Q: What does r2SCAN shifted to the HSE06 gap give for Na3SrB5O10 (P-1)?
A: The long-wavelength refractive index is 1.55, the electronic part of the relative permittivity (ε<sub>el</sub>) is 2.40, the optical constant n at 589 nm is 1.56, the zero-frequency electronic birefringence Δn(0) is 0.043, the birefringence (λ = 589 nm) is 0.045 and the Abbe number is 72.

Task: estimate the r2SCAN meta-GGA result for BiTiS<sub>2</sub> (P2/c, No. 13).
Answer: occupation n_6s per Bi atom 1.9, normalized first moment of the occupied Bi 6s projected density of states about E<sub>F</sub> -11.07 eV, occupation n_6p per Bi atom 2.8, normalized first moment of the occupied Bi 6p projected density of states about E<sub>F</sub> -3.24 eV, occupation n_3d per Ti atom 2.7 and normalized first moment of the occupied Ti 3d projected density of states about E<sub>F</sub> -3.23 eV

Q: What does r2SCAN+rVV10 give for ordered KSe<sub>0.5</sub>S<sub>1.5</sub> (P2<sub>1</sub>/c, No. 14)?
A: The occupation n_3p per K atom is 6.0, the normalized first moment of the occupied K 3p projected density of states about the VBM is -12.50 eV, the occupation n_4p per Se atom is 3.5, the occupation n_3p per S atom is 4.8 and the normalized first moment of the occupied S 3p projected density of states about the VBM is -1.31 eV.

Task: estimate the r2SCAN meta-GGA result for CrFe<sub>5</sub>Al<sub>4</sub> (P4/mmm, No. 123).
Answer: volume dependence of the magnetic moment, ∂ln m/∂ln V 1.42 and bulk modulus B 138 GPa

Task: estimate the r2SCAN meta-GGA result for FeRh<sub>6</sub>Pt<sub>2</sub> (P4<sub>2</sub>/mnm, No. 136).
Answer: heat of formation -0.08 eV per atom

Q: What does r2SCAN meta-GGA give for La<sub>2</sub>Zn<sub>3</sub>Sn<sub>3</sub> (Pmmm, No. 47) (remark: metallic, and in good metals electrons carry most of the heat)?
A: The ratio of bulk to shear moduli (K/G) is 2.01, the longitudinal sound velocity v<sub>L</sub> is 3.63 km s⁻¹, the shear-wave speed c<sub>s</sub> is 1.99 km s⁻¹, the average speed of sound is 2.22 km s⁻¹, the Debye temperature T<sub>D</sub> is 227 K and the minimum lattice contribution to the thermal conductivity is 0.50 W/mK.

Task: estimate the r2SCAN meta-GGA result for CuAgZnGa (F-43m).
Answer: avg. Bader charge (Cu) -0.13 e, avg. Bader charge (Ag) -0.36 e, avg. Bader charge (Zn) 0.31 e and avg. Bader charge (Ga) 0.17 e

Task: estimate the r2SCAN meta-GGA result for Ti2NiB2 (Cmmm).
Answer: interband contribution to ε<sub>2</sub> at 3 eV 17 and interband contribution to ε<sub>2</sub> at 5 eV 10

Q: What does r2SCAN meta-GGA give for MnPt<sub>4</sub> (C2/m, No. 12)?
A: The atomic volume is 15.1 Å3/atom.

Task: estimate the r2SCAN shifted to the HSE06 gap result for NaNpMo<sub>2</sub>O<sub>8</sub> (I-4, No. 82).
Answer: refractive index at 589 nm (E ⊥ c) 2.52 and index of refraction along c at a wavelength of 589 nm 2.70

Q: What does r2SCAN+rVV10 give for Sr2TeSe (P4/mmm)?
A: The Sr–Se nearest-neighbor distance is 3.24 Å and the Sr–Te nearest-neighbor distance is 3.24 Å.

Q: What does r2SCAN+rVV10 give for 2H-tantalum disulfide?
A: The incompressibility is 54 GPa.

Q: What does r2SCAN meta-GGA give for Pt<sub>3</sub>In<sub>2</sub>As (Cmcm, No. 63)?
A: The interband contribution to ε<sub>2</sub> at 0.5 eV is 103, the interband contribution to ε<sub>2</sub> at 0.75 eV is 51, the interband contribution to ε<sub>2</sub> at 1 eV is 29, the interband contribution to ε<sub>2</sub> at 1.25 eV is 30, the interband contribution to ε<sub>2</sub> at 1.5 eV is 19 and the interband contribution to ε<sub>2</sub> at 2 eV is 13.

Q: What does r2SCAN+rVV10 give for La<sub>6</sub>S<sub>5</sub> (C2/m, No. 12)?
A: The number of electrons outside the atoms per formula unit is 0.23.

Q: What does r2SCAN+rVV10 give for C12H16Br2CuN4O2 (P-1)?
A: The atomic volume is 10.1 Å3/atom.
In the lab, it shows a volume of 10.48 Å³/atom (130 K, diffraction).

Q: What does r2SCAN meta-GGA give for CaPt2Al5 (Immm)?
A: The mean atoms-in-molecules (AIM) basin volume for Ca is 14.4 Å³, the mean atoms-in-molecules (AIM) basin volume for Pt is 39.1 Å³ and the mean atoms-in-molecules (AIM) basin volume for Al is 10.7 Å³.

Q: What does r2SCAN+rVV10 give for La<sub>8</sub>GeAs<sub>3</sub>Te<sub>4</sub> (R-3m, No. 166)?
A: The small-sphere absorption in water over the 400–700 nm range is 9.8 μm²/μm³ and the small-sphere absorption in water over the 700–1350 nm range is 12 μm²/μm³.

Task: estimate the r2SCAN meta-GGA result for CaPtZn<sub>11</sub> (C2/m, No. 12).
Answer: C44 67.7 GPa, C55 38.1 GPa, C66 26.0 GPa, C15 -3.9 GPa, C25 1.2 GPa and C35 6.7 GPa

Q: What does r2SCAN meta-GGA give for Y<sub>4</sub>Nb<sub>2</sub>Zn<sub>3</sub>C<sub>3</sub> (C2/c, No. 15)?
A: The principal EFG component V<sub>zz</sub> at the Nb site is 3.92 ×10²¹ V/m², the EFG asymmetry parameter η at the Nb site is 0.67, the size of the Nb NMR quadrupolar coupling C<sub>Q</sub> is 30.3 MHz and the frequency of the uppermost Nb NQR line is 4.87 MHz.

Q: What does r2SCAN+U+rVV10 give for Rb<sub>3</sub>CuMn<sub>2</sub>Br<sub>9</sub> (P-3m1, No. 164)?
A: The density of states at the Fermi level is 0.14 per eV per atom.

Q: What does r2SCAN meta-GGA give for Ca<sub>2</sub>PbSi<sub>3</sub>O<sub>9</sub> (P-1, No. 2)?
A: The incompressibility is 71 GPa.

Q: What does r2SCAN meta-GGA give for Ni<sub>8</sub>Zn (I4/mmm, No. 139)?
A: The volume dependence of the magnetic moment, ∂ln m/∂ln V is 0.80 and the bulk modulus B is 209 GPa.

Q: What does r2SCAN meta-GGA give for Am(SO4)(OH) (P21/c)?
A: The atomic volume is 11.5 Å3/atom.

Task: estimate the r2SCAN+rVV10 result for ordered Ba<sub>0.5</sub>Ca<sub>0.5</sub>Te (R3m, No. 160).
Answer: heat of formation -1.94 eV per atom